Computed values

Compound & Symmetry & Case & Method & Remark & Result & measured \\
\hline
CdGa$_4$Sb$_4$S & R3m, rhombohedral & - & r²SCANh & - & theoretical smallest direct gap 0.816 eV & - \\
LaYSc2Sb2 & Imma & - & rev-vdW-DF2 & doubtful: it includes the strain energy of another functional's geometry & enthalpy of formation -0.89 eV per atom & - \\
Rb$_2$CrCl$_4$ & I4/mmm, tetragonal & - & r²SCAN+rVV10 & - & volume per atom 28.0 Å^3/atom & volume 29.78 Å³/atom (diffraction) \\
ordered In$_{0.75}$Ga$_{0.25}$Sb$_{0.25}$As$_{0.75}$ & Amm2, orthorhombic & ε$_{biax}$ = +3.6% in the (100) plane, all other strains zero & r²SCAN & without LO-TO splitting & top zone-centre optical mode 204 cm⁻¹ & - \\
Mg$_2$GeSe$_4$ & I$\bar{4}$2m, tetragonal & - & r²SCAN & - & volume per atom 27.7 Å^3/atom & - \\
ZrTaVSi$_6$ & P2, monoclinic & - & r²SCAN & - & average nearest-neighbor distance at the 10-coordinate V site 2.675 angstrom & - \\
ordered Cs$_{0.5}$Rb$_{0.5}$KAuP & Pm, monoclinic & - & PBEsol & - & isotropic aggregate V$_P$ 2.552 km/s; shear sound speed (polycrystalline) 1.316 km/s; Debye temperature from elastic constants 141.8 K & - \\
LiCu2BiS4 & I-42m & -0.75% biaxial strain in the (001) plane & PET-MAD-S 1.6 (machine-learned potential) & - & volume per atom 20.9 Å^3/atom & - \\
MgHfPd$_2$ & Fm$\bar{3}$m, cubic & (111)-plane biaxial strain: +2% & LDA & - & DOS within ~0.2 eV of E$_F$ 0.591 states/eV per atom; Fermi velocity averaged over the Fermi surface 5.931 10⁵ m/s & - \\
Hf$_2$GaC & P6$_3$/mmc, hexagonal & - & WC & - & DOS within ~0.2 eV of E$_F$ 0.293 states/eV per atom & - \\
Na2Hg2TeSe & C2/m & - & HSE06 & doubtful: it relaxed to a cell whose proportions differ from the given one's by over 8% & theoretical energy gap 1.95 eV & - \\
ScTi$_2$InN & P4/mmm, tetragonal & - & optPBE-vdW & - & DOS within ~0.4 eV of E$_F$ 0.880 states/eV per atom & - \\
V$_3$B$_4$ & Immm, orthorhombic & keeping the Ti$_3$B$_4$ lattice & PBEsol & - & electron-phonon resistivity at 300 K 18.3 micro-ohm cm & - \\
HgGa$_2$SeTe$_3$ & P1, triclinic & - & B1WC & - & theoretical smallest direct gap 1.472 eV & - \\
cubic BaMoO$_3$ & - & ε_[001] = -0.5%, uniaxial & r²SCAN & - & volume per atom 13.2 Å^3/atom & - \\
MgSnP$_2$O$_8$ & C2/m, monoclinic & - & r²SCAN+D3(BJ) & doubtful: it includes the strain energy of another functional's geometry & enthalpy of formation -2.46 eV per atom & - \\